Computed values

At the r2SCAN meta-GGA level, the (110) B19 IrMo surface (Pmma, orthorhombic) (slab thickness = 10.6 Å) shows an electronic density of states near the Fermi level (within about 0.2 eV) of 0.830 states/eV per atom.
According to GFN1-xTB (tight binding), GeSi2 (P3m1) has a calculated maximum gap around the Fermi energy of 0.342 eV and a calculated energy gap between occupied and unoccupied states of 0.342 eV.
At the DFT (PBEsol) level, TaNb (Pm-3m) shows an electronic density of states near the Fermi level (within about 0.4 eV) of 1.327 states/eV per atom and an enthalpy of mixing ΔH_mix with respect to pure Im-3m tantalum and Im-3m niobium of -3.122 meV atom⁻¹.
According to SevenNet-0 (machine-learned potential), cubic AgBa2Sb (Fm-3m, cubic) has a heat of formation of -0.8 eV atom⁻¹.
At the PBE+D3(BJ) level, hexagonal Mo3NbSe8 (P-6m2, hexagonal) shows a cell parameter a of 3.313 Å and a lattice parameter c of 25.32 Å.
According to DFT (PBE), trigonal B6N3As2P (P31m, trigonal) has a heat of formation of 0.0 eV atom⁻¹.
According to rSCAN, the (110) chalcopyrite zinc tin diarsenide surface (slab thickness = 4.1 Å) has a calculated minimum vertical band gap of 1.446 eV. Measurements on bulk ZnSnAs2 (I-42d) find a band gap of 0.7 eV (polycrystal, thermal gap from Arrhenius slope of high-temperature conductivity).
According to DFT (PBEsol), orthorhombic Ga4CoTh (Cmcm, orthorhombic) has a volume of 17 Å3/atom.
At the DFT-LDA level, a substitutional antimony impurity at the tin site (Sb_Sn) in cubic ordered Sn0.375Si0.125Ge0.5 (P-43m, cubic) (1 in every 12 substituted) (remark: doubtful) shows an electronic density of states near the Fermi level (within about 0.4 eV) of 0.147 states/eV per atom.
According to HSE06 hybrid DFT, a sheet of 4H-SnS2 (P63mc) (1 layer) has a calculated minimum vertical band gap of 2.686 eV. Measurements on bulk SnS2 (P-3m1) find a smallest direct gap of 2.88 eV (optical measurement).
At the DFT (PBE) level, NaNbWO6 (R3) shows a calculated maximum gap around the Fermi energy of 2.236 eV and a calculated energy gap between occupied and unoccupied states of 2.236 eV.
According to DFT (PBE), a substitutional silver impurity at the magnesium site (Ag_Mg) (site 3 of 3) in trigonal Zn2CdMg3O6 (P3m1, trigonal) (1 in every 9 substituted) has a cell parameter a of 3.369 Å, a lattice parameter c of 16.12 Å, a ⟨dNN⟩ (dopant site, 4-fold coordination) of 2.248 Å and a volume change per atom of 1.617 %.
At the DFT-LDA level, a substitutional phosphorus impurity at the selenium site (P_Se) in rhombohedral mercury(II) selenide (R3m, rhombohedral) ((111)-oriented, in-plane biaxial strain of -1.2%, 1 of 16 sites doped) shows a substitution energy E_sub of 0.9 eV.
According to DFT (PBEsol), monoclinic ordered Ga0.75Al0.25As0.5P0.25Sb0.25 (Pm, monoclinic) has an average bond length from As to its 4 closest atoms of 2.462 Å and an average bond length from P to its 4 closest atoms of 2.399 Å.
At the r²SCAN+D3(BJ)+SOC level, monoclinic SnIn3 (Cm, monoclinic) shows an electronic density of states near the Fermi level (within about 0.2 eV) of 0.285 states/eV per atom.
According to r2SCAN meta-GGA, tetragonal SrBaS3 (I41md, tetragonal) has a directionally averaged hole effective mass (harmonic mean) of 1.070 m_0 and a mixing enthalpy with respect to I41md Ba2S3 and I41md Sr2S3 of 23.72 meV atom⁻¹.
According to rev-vdW-DF2, the neutral molybdenum self-interstitial (Mo_i) in orthorhombic ReMoW2S8 (Pmm2, orthorhombic) (24-atom supercell, elemental reference states) (remark: doubtful: it includes the strain energy of another functional's geometry) has a formation enthalpy of 2.2 eV.
At the PBE+D3(BJ) level, a two-dimensional crystal of monoclinic SnTaSe4 (P2/m, monoclinic) (number of layers: 1) (remark: doubtful: the cell's symmetry or starting geometry may have kept it from a lower structure) shows an average nearest-neighbour interatomic distance of 2.625 Å.
At the MACE-MPA-0+D3(BJ) (machine-learned potential) level, orthorhombic ordered Hf0.5Ti0.5SiO4 (Immm, orthorhombic) shows a heat of formation of -3.1 eV atom⁻¹.
At the r2SCAN meta-GGA level, the (11-20) surface of CrNbC2 (P-6m2) (5.8 Å film) (remark: doubtful) shows a work function of 3.8 eV.
According to PBE+D3(BJ), monoclinic AlGa5P6 (Pm, monoclinic) has a calculated maximum gap around the Fermi energy of 1.655 eV and a calculated energy gap between occupied and unoccupied states of 1.655 eV.
According to DFT (PBEsol), the (010) monoclinic ZnBe3STeSe2 surface (Cm, monoclinic) (slab thickness = 7.6 Å) has an E_vac − E_CBM of 4.2 eV.
According to DFT (PBEsol), rhombohedral Co3MnSi4 (R3, rhombohedral) has a magnetic moment per atom of 0.2 μB/atom.
At the vdW-DF level, trigonal MoHfC (P31m, trigonal) shows an electronic density of states near the Fermi level (within about 0.4 eV) of 0.522 states/eV per atom.
According to PET-OMAD-S (machine-learned potential), the (11-20) rhombohedral Sc2OSeTe surface (R3m, rhombohedral) (slab thickness = 3.7 Å) has a γ_surf of 0.5 J m-2.
At the DFT (PBE) level, a neutral In-on-As antisite in In3GaAs4 (P-43m) (32-atom cell) shows a mean radial shift ⟨Δr⟩ of the defect's first neighbours (negative if inward) of 0.113 Å and a largest displacement of a host atom of 0.137 Å.
According to DFT-LDA, the (110) germanium-IV surface (H-capped slab of thickness 7.3 Å) has an E_vac − E_CBM of 4.0 eV.
According to PET-OMat-S (machine-learned potential), a neutral missing arsenic atom (v_As) (8-fold site) in tetragonal Zr2As3Se (P4mm, tetragonal) (24-atom supercell, elemental reference states) has a formation enthalpy of 0.4 eV.
According to DFT (PBEsol), a substitutional gallium impurity at the aluminum site (Ga_Al) in rhombohedral ordered In0.5Al0.5As0.5Sb0.5 (R3m, rhombohedral) (1 in every 7 substituted) has an electronic density of states near the Fermi level (within about 0.4 eV) of 0.079 states/eV per atom.
At the PBE+D3(BJ) level, a substitutional carbon impurity at the nitrogen site (C_N) (site 4 of 4) in monoclinic GaAl2In3N6 (Cm, monoclinic) (1 in every 24 substituted) (remark: doubtful: it includes the strain energy of another functional's geometry) shows a substitution energy E_sub of 3.8 eV.
At the DFT-LDA level, rhombohedral manganous sulfide (R-3m, rhombohedral) shows a calculated energy gap between occupied and unoccupied states of 0.196 eV.
At the HSE03 level, a thin (11-20)-oriented layer of BeSiP2 (≈11-Å-thick layer, indices in the ordered crystal's lattice basis) shows an E_vac − E_CBM of 5.0 eV.